Ni<sub>2</sub>Cu<sub>3</sub> (C2/m), under biaxial strain of -4.5% in the (001) plane by PBEsol (remark: doubtful: the average over energy may be far from the value at the Fermi level itself, and can even change the other way) => mean density of states in a window of roughly ±0.2 eV centred on E<sub>F</sub> 0.746 states/eV per atom
K2PtC2 (P-3m1), -2% biaxial strain in the (0001) plane by PBE => strain energy E<sub>s</sub> 5.118 meV/atom, mean biaxial stress (tension positive) -1.221 GPa
In3TeSeS, 2D slab by rSCAN => theoretical bandgap energy 1.83 eV
ordered Sn<sub>0.25</sub>Ge<sub>0.75</sub>S<sub>0.5</sub>Se<sub>0.5</sub> (Imm2), under 2 GPa pressure by MACE-MPA-0 (machine-learned potential) => volume per atom 22.3 Å3/atom
LaYTi2O6 (P4/mmm), at 1.5 GPa by r2SCAN => lattice parameter a 3.891 angstrom, unit-cell edge length c 7.773 angstrom, density ρ 5.920 g/cm^3, ⟨d<sub>NN</sub>⟩ 2.095 angstrom, mean distance d<sub>avg</sub> of the 6 nearest atoms from the Ti site 1.945 angstrom
double perovskite La<sub>2</sub>CrFeO<sub>6</sub> (R-3), -2% [0001] uniaxial strain by PBE (remark: not the ground state) => volume per atom 12.1 Å3/atom
Bi<sub>4</sub>Sn (I4/mmm) by PBE => density ρ 10.10 g/cm^3, ⟨d<sub>NN</sub>⟩ 3.363 angstrom, lattice parameter a 4.227 angstrom, unit-cell edge length c 17.57 angstrom, mean distance d<sub>avg</sub> of the 8 nearest atoms from the Sn site 3.416 angstrom
Ga2AlAs3 (P3m1) by LDA => lowest optical-branch frequency at the BZ center (negative for an imaginary mode) 58.53 cm⁻¹
GeSi2 (P3m1), -1% uniaxial strain along [0001] by Tersoff (force field) => volume per atom 20.7 Å3/atom
CaAl2Ge2 (P-3m1) by PBEsol => mean density of states in a window of roughly ±0.2 eV centred on E<sub>F</sub> 0.124 states/eV per atom, Drude plasma energy ħω_p averaged over directions 2.069 eV, in-plane Drude plasma frequency 2.294 eV, c-axis unscreened plasma energy 1.522 eV, mean ρ<sub>0</sub> × λ over crystal directions 61.92 10⁻¹⁶ Ω m², basal-plane resistivity scaling figure of merit (ρ<sub>0λ</sub>) 52.09 10⁻¹⁶ Ω m²
ScAlO<sub>3</sub> (I4/mcm) by LDA (remark: doubtful) => reciprocal of the direction-averaged inverse hole effective mass 1.108 m_e
cubic perovskite KTaO<sub>3</sub> by r2SCAN => electron effective mass m* 0.42 m_e [experimental value: electron mass 0.8 m_e (perovskite, density-of-states, Seebeck coefficient)]
MgZn4O5 (C2/m), -1.5% biaxial strain in the (001) plane, other dimensions held by r2SCAN => static dielectric constant κ 17.7
Ti<sub>2</sub>CS<sub>2</sub> (I4/mmm), under 6 GPa pressure by PBE+D3(BJ) => lattice parameter a 4.021 angstrom, unit-cell edge length c 9.221 angstrom, density ρ 3.828 g/cm^3, ⟨d<sub>NN</sub>⟩ 2.207 angstrom, smallest first-neighbour distance of carbon 2.011 angstrom, distance from C to its farthest first-shell neighbor 2.011 angstrom
LaBiFe<sub>2</sub>O<sub>6</sub> (R3), opposite spins on successive (0001) layers by LDA => volume per atom 11.7 Å3/atom
Ti<sub>2</sub>CuAl (Pmmm), shear strain of +1.5% between the [001] and [100] directions by PW91 => theoretical bandgap energy 0.00 eV
Hg2Cd2S3Se (P3m1), -0.5% biaxial strain in the (11-20) plane by r2SCAN => volume per atom 26.5 Å3/atom
Lu<sub>2</sub>CuS<sub>4</sub> (I4/mmm) by MACE-MPA-0 (machine-learned potential) => lowest optical-branch frequency at the BZ center (negative for an imaginary mode) -164.3 cm⁻¹
4H-ZnS by Stillinger-Weber (force field) => volume per atom 19.7 Å3/atom [experimental value: volume 19.81 Å³/atom (4-layer polytype, diffraction)]
AgAuSe (Cmcm) by MS2 (remark: doubtful: it includes the strain energy of another functional's geometry) => formation energy per atom 0.12 eV/atom
Mo<sub>6</sub>GaAs (Pm-3), in the unit cell of Mo<sub>6</sub>GaSb by PBE => ⟨d<sub>NN</sub>⟩ 2.591 angstrom, mean distance d<sub>avg</sub> of the 12 nearest atoms from the As site 2.818 angstrom
Ti<sub>3</sub>Ta<sub>2</sub>Nb<sub>3</sub>C<sub>4</sub> (P3m1), under biaxial strain of +2.4% in the (0001) plane by r2SCAN => theoretical bandgap energy 0.00 eV
HfPt6Si6 (P6/mmm), at 10 GPa by PBEsol => theoretical bandgap energy 0.00 eV
MnFeNi<sub>6</sub> (P4/mmm), under biaxial strain of +0.5% in the (100) plane by PBE => mean density of states in a window of roughly ±0.2 eV centred on E<sub>F</sub> 0.702 states/eV per atom, spin polarization around the Fermi energy -42.47 %, largest on-site spin moment 3.297 Bohr magnetons, strain energy E<sub>s</sub> 0.345 meV/atom